strontium acetylide (space group No. 15), lattice fixed to that of CaC2
functional: r2SCAN meta-GGA
remark: without LO-TO splitting
top optical phonon: 1965 cm-1
experiment: unstrained SrC2 (I4/mmm): highest zone-centre phonon 1852 cm⁻¹ (Raman)

Ag2LiCsCl6 (space group No. 119), at p = 1.5 GPa
functional: DFT (PBEsol)
lattice constant a: 7.011 Å
lattice constant c: 9.916 Å
density: 3.872 g/cm³
mean distance to the nearest neighbour: 2.678 Å
mean distance from the Ag site to its first shell of neighbours: 2.471 Å

β-trisilicon tetranitride, at p = 7.5 GPa
functional: DFT (PBEsol)
lattice constant a: 7.550 Å
lattice constant c: 2.886 Å
density: 3.270 g/cm³
mean distance to the nearest neighbour: 1.720 Å
shortest distance from N to its first shell of neighbours: 1.718 Å
longest distance from N to its first shell of neighbours: 1.726 Å
experiment: Si3N4 (β, P63/m) at ambient pressure: a = 7.59, c = 2.92 Å (powder, X-ray and electron diffraction), density 3190 kg/m³ (theoretical pore-free density)

anatase HfO2 (space group I41/amd), -0.5% biaxial strain in the (001) plane
functional: r2SCAN meta-GGA
remark: without LO-TO splitting
top optical phonon: 680 cm-1
experiment: unstrained HfO2 (monoclinic, P21/c): highest zone-centre phonon 774 cm⁻¹ (highest Raman-active mode, Raman spectroscopy)

AuCu3-type Pd3Y
functional: r2SCAN meta-GGA
density of states within about 0.2 eV of the Fermi level: 0.410 states/eV per atom
mean Fermi velocity: 5.167 10⁵ m/s
shear modulus (Hill average): 59.36 GPa
Young's modulus (Hill average): 155.9 GPa
elastic constant C11: 197.4 GPa
elastic constant C12: 109.8 GPa

Cu2NiCo (space group No. 25), +1.5% [001] uniaxial strain
functional: r2SCAN meta-GGA
density of states within about 0.2 eV of the Fermi level: 0.681 states/eV per atom
mean Fermi velocity: 3.659 10⁵ m/s
spin polarisation near the Fermi level: -49.24 %
largest spin moment on one atom: 1.971 μB

anti-ThCr2Si2-type Er2BiO2 (space group I4/mmm), at 8 GPa
functional: rSCAN
spin polarisation near the Fermi level: -94.69 %
largest spin moment on one atom: 2.794 μB

HfPbSc2O6 (space group No. 148), at p = 3 GPa
functional: PBEsol+SOC
hole mass (harmonic mean over directions): 2.381 m_e

Mg5Cd3S8 (space group P222), -0.5% uniaxial strain along [100]
functional: DFT (PBEsol)
lattice constant a: 5.666 Å
lattice constant b: 5.738 Å
lattice constant c: 11.47 Å
density: 3.184 g/cm³
mean distance to the nearest neighbour: 2.459 Å
shortest distance from S to its first shell of neighbours: 2.442 Å

AlInO3 (space group No. 146)
functional: HSE06@PBE
calculated smallest direct gap: 3.956 eV

Sn2CaPbO6 (space group No. 121)
functional: HSE06@PBE
calculated smallest direct gap: 3.732 eV

TiTa5C2N4 (space group No. 8)
functional: PET-OMat-S (machine-learned potential)
lowest optical phonon at the zone centre (negative if imaginary): 144.0 cm⁻¹

PbSnCl6 (space group Pmma)
functional: MACE-MPA-0 (machine-learned potential)
remark: doubtful: it includes the strain energy of another functional's geometry
energy of formation: -0.90 eV/atom

Ti2Se3Te (space group P3m1), +1% biaxial strain in the (0001) plane, other dimensions held
functional: PBE+D3(BJ)
mean distance to the nearest neighbour: 2.601 Å
shortest distance from Ti to its first shell of neighbours: 2.528 Å
longest distance from Ti to its first shell of neighbours: 2.800 Å

TiGeO4 (space group No. 65), ε_biax = -0.5% in the (010) plane
functional: PET-OMAD-S (machine-learned potential)
energy relative to the unstrained cell: 1.055 meV/atom
mean in-plane stress, positive in tension: -3.357 GPa

Cu5Ni2 (space group No. 12), ε_biax = -1% in the (001) plane
functional: DFT (PBE)
volume: 11.5 Å³/atom